Calculated properties

KCu2As2 (I4/mmm, #139) by PET-OMat-S (machine-learned potential) -> modulus of rigidity (Hill average) 25.94 GPa, isotropic Young's modulus in the Voigt–Reuss–Hill (VRH) scheme 67.54 GPa, single-crystal elastic constant C11 105.8 GPa, single-crystal elastic constant C12 23.39 GPa, single-crystal elastic constant C13 40.93 GPa, single-crystal elastic constant C33 89.27 GPa
Pb2SeTe (Pmm2, #25), uniaxial strain ε = +2.4% along [010] by HSE06 -> calculated direct band gap 0.826 eV, E(ε) − E(0) 5.728 meV/atom, uniaxial stress (+ tensile, − compressive) 2.240 GPa; vs measured: unstrained PbSe0.5Te0.5 (alloy, Fm-3m): band gap = 0.3 eV (300 K, optical gap)
SrAl2PtPb (Fmm2, #42) by PBEsol -> cell volume per atom 22.5 Å³/atom
SnSi7 (Cm, #8), -1.6% equibiaxial strain in (001) by PBEsol -> E(ε) − E(0) 5.912 meV/atom, average in-plane stress (σxx + σyy)/2 (tensile > 0) -2.786 GPa
NaInH4 (Cmcm, #63) by HSE06+BSE -> binding energy of the first direct exciton 0.803 eV, first bright exciton energy EX 4.825 eV, real part of the complex refractive index at 589 nm with excitonic effects 2.014
LuRhPtAu (Pmmm, #47) by PBEsol -> bulk elastic modulus 184 GPa
YMgPt2Sb2 (P-4m2, #115) by r2SCAN -> electronic density of states near the Fermi level (within about 0.4 eV) 0.315 states/eV per atom, modulus of rigidity (Hill average) 46.86 GPa, isotropic Young's modulus in the Voigt–Reuss–Hill (VRH) scheme 122.4 GPa, maximum zone-centre vibrational frequency of the computational cell 232.3 cm-1, energy relative to the composition-weighted average of MgPtSb and YPtSb in their F-43m forms 37.40 meV/atom, ν (Hill average) 0.306
ScGaAl2N4 (P-42m, #111), uniaxial strain ε = -1.5% along [001] by HSE06+BSE -> real part of the complex refractive index at 589 nm with excitonic effects 2.434
CsZn4BiAs2 (P4/mmm, #123), uniaxial strain ε = -1% along [001] by HISS (remark: doubtful) -> calculated direct band gap 0.319 eV
Ba2InO3Br (P4/nmm, #129), +1% equibiaxial strain in (001) by PBEsol+D3(BJ) -> calculated band gap 1.86 eV
AgInGeS4 (I-4, #82) by r2SCAN -> modulus of rigidity (Hill average) 13.97 GPa, isotropic Young's modulus in the Voigt–Reuss–Hill (VRH) scheme 36.91 GPa, single-crystal elastic constant C11 48.19 GPa, single-crystal elastic constant C12 20.29 GPa, single-crystal elastic constant C13 31.96 GPa, single-crystal elastic constant C33 47.22 GPa
Li2YScS4 (P2/m) by PBEsol -> S-wave velocity of the polycrystalline material 3.400 km s⁻¹, Debye characteristic temperature from elastic data 424.4 K
Ba8Sb3P (Amm2, #38) by PET-MAD-S 1.6 (machine-learned potential) -> formation energy per atom -1.08 eV/atom
Sr6Bi3IBr2 (C2/m, #12), +4.5% equibiaxial strain in (001) by PBEsol -> cell volume per atom 38.3 Å³/atom
InBPSb (R3m, #160), ε = -1.5% along [0001], all other strain components zero by B1WC -> calculated direct band gap 1.397 eV
TaNbCo3Ag (R3m, #160) by PBEsol -> cell volume per atom 13.4 Å³/atom
IrPdCuAl (F-43m, #216) by HISS -> calculated band gap 0.00 eV
LaNb2Ru3 (P4/mmm, #123), +2.4% equibiaxial strain in (100) by r2SCAN (remark: without LO-TO splitting) -> maximum zone-center phonon frequency (no LO-TO splitting) 260 cm-1
Nb2WMo (Cmm2, #35) by rev-vdW-DF2 -> calculated band gap 0.00 eV
PdNiCuAl (I-4m2) by rMS-RPBEl -> electronic density of states near the Fermi level (within about 0.2 eV) 0.285 states/eV per atom, mean Fermi speed 8.019 10⁵ m/s
AgCuIn2 (I4/mmm, #139) by r2SCAN-L -> cell volume per atom 19.3 Å³/atom
Ni2Ga2Ge (C2/m, #12) by PBEsol -> cell volume per atom 13.6 Å³/atom
YZrIn (P63/mmc, #194) by PET-OMat-S (machine-learned potential) -> cell volume per atom 25.4 Å³/atom
CaBi (P63/mmc, #194), -0.8% equibiaxial strain in (0001) by r2SCAN+SOC -> electronic density of states near the Fermi level (within about 0.2 eV) 0.326 states/eV per atom, mean Fermi speed 7.573 10⁵ m/s, average in-plane stress (σxx + σyy)/2 (tensile > 0) -0.655 GPa
SnGeSe4 (P-42c, #112) by LDA -> formation energy per atom -0.22 eV/atom
ZrPt2SSe5 (P3m1), +1.5% uniaxial strain along [0001] by rVV10 -> softest optical mode frequency at q = 0 (negative if unstable) 23.28 cm-1
NbTa2MoB4 (Amm2, #38) by PBEsol -> Debye characteristic temperature from elastic data 651.0 K
AlB2-type MgB2 by HSE06 (remark: doubtful: it includes the strain energy of another functional's geometry) -> formation energy per atom -0.12 eV/atom; vs measured: formation enthalpy = -55.66 kJ/mol, or -0.1923 eV/atom (calorimetry)
BiSbS2F2 (Pmn21) by r2SCAN+D3(BJ) -> a 3.847 Å, unit-cell parameter b 6.759 Å, lattice constant c 8.625 Å, density 6.410 g cm⁻³, average nearest-neighbor distance 2.430 Å
TaTiMo2P4 (Amm2, #38) by PET-OMat-S (machine-learned potential) -> cell volume per atom 15.0 Å³/atom
Ti2Ru3Sn (P-3m1, #164) by HSE06 -> calculated band gap 1.12 eV
TaAsSe (Pbcm) by SevenNet-0 (machine-learned potential) -> softest optical mode frequency at q = 0 (negative if unstable) 41.14 cm-1